Computed values

When WMoN (space group R3m) is calculated with r2SCAN, the DOS within ~0.2 eV of EF is 0.524 states/eV per atom, the average electron speed at the Fermi level is 3.998 10⁵ m/s, the unscreened plasma energy averaged over polarisation directions is 4.544 eV, the Drude plasma frequency for light polarized in the basal plane is 4.874 eV, the ħω_p,c is 3.797 eV and the ρ × λ (directional average) is 11.11 10⁻¹⁶ Ω m².
When RuO2 (P42/mnm) at ambient pressure is measured, the volume is 10.46 Å³/atom (diffraction). We ran PBEsol on tetragonal ruthenium oxide (RuO2) (space group P42/mnm) (at 6 GPa) and found that its volume per atom is 10.1 A^3/atom.
We ran PBEsol on smithsonite (zinc(II) carbonate) and found that its directionally averaged hole effective mass (harmonic mean) is 1.658 m₀.
We ran PBEsol on CaMg2Bi2 (space group P-3m1) (at 4 GPa) and found that its calculated minimum vertical band gap is 0.842 eV.